First-principles data

[AM05] intermetallic AlAg (space group Pm3̄m): volume = 16.1 Å³/atom; vs lab value: AlAg (R-3m): volume = 17.18 Å³/atom (diffraction)
[PBE+U] europium samarium sulfide EuSm₂S₄ (space group I4̄2d): volume = 22.6 Å³/atom
[PBE+U] europium platinum germanide EuPt₂Ge₂ (space group P2₁/c): volume = 20.0 Å³/atom
[PBEsol] Au: volume = 17.0 Å³/atom; vs lab value: volume = 16.96 Å³/atom (diffraction)
[PET-OMat-S (machine-learned potential)] lanthanum ruthenium iodide La₂Ru₂I (space group P6₃/mmc): volume = 29.1 Å³/atom
[PET-OMat-S (machine-learned potential)] Sn₂CSi₅ (space group Pm): volume = 20.7 Å³/atom
[r2SCAN] scandium copper indium oxide ScCu₂InO₄ (space group P3̄m1), (0001) in-plane biaxial strain of -1%: volume = 13.0 Å³/atom
[PBE] Cd2Sn2S3Te (space group Pmmm): volume = 24.8 Å³/atom